PBEsol+D3(BJ) gives Al substituting for Cd in CdCl2 [C2/m] (1 in 12) a computed widest gap near the Fermi level of 3.200 eV and a computed gap between filled and empty levels of 0.000 eV. As measured, undoped CdCl2 (R-3m) has a band gap of 6.4 eV (single crystal, near-normal-incidence reflectance).